According to PBE+U, EuRh₆Si₄ (P6̄m2) has a formation energy of -0.89 eV/atom.
At the PBEsol level, LiScAs₂O₇ (C2) (+2.4% uniaxial strain along [100], other dimensions held) shows an electron effective mass of 0.57 m_e.
According to PBE, layered hexagonal aluminum nitride (P6₃/mmc) (started as P63/mmc) (remark: doubtful) has a static dielectric constant of 29.1. As measured, AlN (phase not stated) has a static permittivity of 8.5 (ceramic, solid-phase sintered).
According to optB86b-vdW, MnPtGa (P6₃/mmc) (-0.8% biaxial strain in the (0001) plane) has a density of states within about 0.2 eV of the Fermi level of 0.609 states/eV per atom, a spin polarisation near the Fermi level of -33.13 %, a largest spin moment on one atom of 3.283 μB, an energy relative to the unstrained cell of 2.341 meV/atom and a mean in-plane stress, positive in tension of -2.972 GPa.
According to SevenNet-0 (machine-learned potential), BaSnCO (P3m1) has an elastic constant C11 of 111.3 GPa, an elastic constant C12 of 54.15 GPa, an elastic constant C13 of 52.48 GPa, an elastic constant C33 of 116.1 GPa and an elastic constant C44 of -6.91 GPa.
According to PET-MAD-S 1.6 (machine-learned potential), cubic BZO (Pm3̄m) (+1.2% uniaxial strain along [111]) has an energy relative to the unstrained cell of 1.413 meV/atom and a uniaxial stress, positive in tension of 2.552 GPa.
At the PBEsol level, ordered InSb₀.₂₅As₀.₇₅ (P4̄3m) (+1% biaxial strain in the (001) plane) shows a density of 5.612 g/cm³, a mean distance to the nearest neighbour of 2.672 Å, a shortest distance from As to its first shell of neighbours of 2.657 Å, a longest distance from As to its first shell of neighbours of 2.659 Å and a strain normal to the (001) plane of -1.208 %.
According to LDA, Y₆AlC₂Pb (P4/mmm) (-1% biaxial strain in the (001) plane) has a lattice constant a of 4.755 Å, a lattice constant c of 9.642 Å, a density of 6.031 g/cm³, a mean distance to the nearest neighbour of 2.580 Å, a shortest distance from Y to its first shell of neighbours of 2.378 Å and a longest distance from Y to its first shell of neighbours of 2.419 Å.
At the PBE level, HfTi2N3 (Immm) shows a density of states within about 0.2 eV of the Fermi level of 0.404 states/eV per atom.
At the r²SCAN+D3(BJ) level, BiSbS₃ (R3m) shows a lowest optical phonon at the zone centre (negative if imaginary) of 45.03 cm⁻¹.
According to PBE, NbTi₂C₂Si (P6̄m2) has a volume of 12.4 Å³/atom.
According to LDA, Co₃PdTe₄ (P2/m) (remark: doubtful) has a density of states within about 0.2 eV of the Fermi level of 0.931 states/eV per atom.
At the PBEsol level, Pt₃Pb₂TeS (R3m) (-1.5% biaxial strain in the (0001) plane) shows a density of states within about 0.2 eV of the Fermi level of 0.298 states/eV per atom.
At the PET-OMat-S (machine-learned potential) level, Ge₂SnN₄ (Pm) shows a lowest optical phonon at the zone centre (negative if imaginary) of -60.18 cm⁻¹.
According to PET-OMAD-S (machine-learned potential), Pb₂SnTiO₆ (P2₁/c) (+3% biaxial strain in the (001) plane) has an energy relative to the unstrained cell of 19.22 meV/atom and a mean in-plane stress, positive in tension of 7.703 GPa.
According to HSE06@PBE, a two-dimensional (2D) nanosheet of ordered In₂S₀.₅Se₂.₅ has an ionization potential of 6.65 eV.
At the optB88-vdW level, Ge₃Br₂I₄ (P3̄m1) (+1% biaxial strain in the (0001) plane) shows an energy relative to the unstrained cell of 0.932 meV/atom and a mean in-plane stress, positive in tension of 0.421 GPa.
According to MACE-MPA-0 (machine-learned potential), magnesium metasilicate (R3c) (+1.5% uniaxial strain along [0001]) has an energy relative to the unstrained cell of 1.979 meV/atom and a uniaxial stress, positive in tension of 4.841 GPa.
According to PBEsol, Pt₂ZnCoO₄ (P2/m) (-1% biaxial strain in the (100) plane) has a density of states within about 0.2 eV of the Fermi level of 0.590 states/eV per atom, an energy relative to the unstrained cell of 2.949 meV/atom and a mean in-plane stress, positive in tension of -4.325 GPa.
According to PBEsol, ordered Ta₀.₂₅Nb₀.₇₅N (P6̄m2) (-1.5% uniaxial strain along [0001]) has a lattice constant a of 5.879 Å, a lattice constant c of 2.816 Å, a density of 10.16 g/cm³, a mean distance to the nearest neighbour of 2.196 Å, a shortest distance from N to its first shell of neighbours of 2.190 Å and a longest distance from N to its first shell of neighbours of 2.214 Å.
At the r²SCAN level, ordered Sc₀.₈Ga₀.₂N (Immm) shows a density of 4.815 g/cm³, a mean distance to the nearest neighbour of 2.202 Å, a lattice constant a of 3.145 Å, a lattice constant b of 4.484 Å, a lattice constant c of 15.63 Å and a mean distance from the Ga site to its 6 nearest neighbours of 2.196 Å.
According to PBE, ScNbSi₂ (Pmc2₁) has a lattice constant a of 3.731 Å, a lattice constant b of 5.187 Å, a lattice constant c of 6.787 Å, a density of 4.907 g/cm³ and a mean distance to the nearest neighbour of 2.546 Å.
According to PBE, PdFeCo (I4mm) has a calculated band gap of 0.00 eV.
At the MS2 level, cubic perovskite strontium hafnate (remark: doubtful: it includes the strain energy of another functional's geometry) shows a formation energy of -3.54 eV/atom. In the lab, SrHfO3 (Pnma) shows a formation enthalpy of -1784 kJ/mol, or -3.697 eV/atom (298 K, Kubaschewski's thermochemical tables).